Computed values

Compound; Space group; System; Theory; Remark; ΔE_f [eV/atom]; observed
ThMoB4; Cmmm; -; SevenNet-0 (machine-learned potential); -; -0.64; -
EuGe2-type CaSi2; P-3m1; -; LAK; -; -0.31; CaSi2 (6-layer polytype, R-3m): formation enthalpy -113.4 kJ/mol (powder, 298 K, Knudsen effusion mass spectrometry and microbalance)
AgAl; P-6m2; -; BLYP; -; -0.05; -
Sr2HfTiO6; P4/mmm; -; r2SCAN; -; -3.60; -
Ag3CdNiSe4; P-43m; spins ferromagnetic; PBEsol; doubtful: it includes the strain energy of another functional's geometry; 0.00; -
CsLaMnO4; P4/nmm; -; PBE+U; -; -2.53; -
Hf2SnO6; P-3m1; -; r2SCAN; doubtful: it includes the strain energy of another functional's geometry; -3.12; -
PtGeSb2TeSe4; Cm; -; PBE; -; -0.13; -